NiTcO3 (R-3) by r2SCAN meta-GGA (remark: the magnetic order is undecided) -> net moment 0.00 μB/atom
CeCI (C2/m) by r²SCAN+rVV10 -> net moment 0.00 μB/atom
Ti2VO6 (I4_1/amd) by r²SCAN+U (remark: the magnetic order is undecided) -> net moment 0.11 μB/atom
BiCuF6 (R-3) by r2SCAN meta-GGA -> energy of formation -2.11 eV/atom
MnNbS3 (R32) by HSE06+D3 -> volume 18.5 Å³/atom
MgNiGe (Cmcm) by r2SCAN meta-GGA -> energy of formation -0.28 eV/atom
La3BiFe4O12 (Pm) by r²SCAN+U -> density 7.09 g/cm³, energy above competing phases 9 meV/atom
KTaO3 (Pm-3m) by GGA-PBE -> computed least direct gap 2.78 eV; vs measured: smallest direct gap = 4.35 eV (single crystal, spectroscopic ellipsometry)